Computed values

compound & space group & experimental value & functional & mean atomic volume [Å³/atom] \\
\hline
Er$_7$LaNa$_{24}$Br$_{48}$ & P-1 & - & r2SCAN+rVV10 & 29 \\
TiCd$_4$Ag$_8$Si$_3$Te$_8$Se$_8$ & C2 & - & r2SCAN+rVV10 & 28 \\
Ga$_5$Ni$_3$Zr$_2$ & Ibam & - & r²SCAN & 15 \\
AuTi$_{5}$N$_{4}$ & P6$_{3}$/mmc & - & PBEsol & 11 \\
ScInTe3 & R3m & - & r2SCAN+rVV10 & 33 \\
Ta$_3$C & C2/m & - & r²SCAN & 15 \\
Zr$_{26}$Hf$_{27}$LiN$_{54}$ & P-1 & - & r²SCAN & 12 \\
Cd$_2$SbI & Pna2$_1$ & - & r2SCAN+rVV10 & 37 \\
Ag$_{2}$BeSiSe$_{4}$ & I$\bar{4}$ & - & r²SCAN & 22 \\
In$_{15}$NiTe$_8$S$_{16}$ & Cm & - & HSEsol & 31 \\
Ag$_3$SbSe$_2$S$_2$ & C2 & - & r2SCAN+rVV10 & 24 \\
Ti$_2$ZrPb$_3$O$_9$ & Pmm2 & - & r²SCAN & 14 \\
Y2NiRuO6 & P21/c & - & r²SCAN & 11 \\
spinel SnInCuS$_4$ & Imma & - & r2SCAN+rVV10 & 21 \\
La4Ti3O12 & R-3 & volume = 12.33 Å³/atom (diffraction) & r2SCAN0 & 12 \\
SnMgCe & Pnma & - & PBEsol & 26 \\
ZnCo$_4$Si$_3$ & R3 & - & r²SCAN & 11 \\
Ta2Cr3Si & P63/mmc & - & PBEsol & 13 \\
Al$_2$Te$_3$ & Cc & - & r2SCAN+rVV10 & 32 \\
Rh$_2$NiTi & P4/mmm & - & r²SCAN & 13 \\
Zr2VAl3 & R-3m & - & r2SCAN-L & 18 \\
Pm$_2$SeO$_6$ & P2$_1$/c & - & r²SCAN & 13 \\
TbSb$_3$S$_6$ & P2$_1$/m & - & r2SCAN+rVV10 & 24 \\
Ba$_{2}$ThS$_{4}$ & Pbam & - & r²SCAN & 31 \\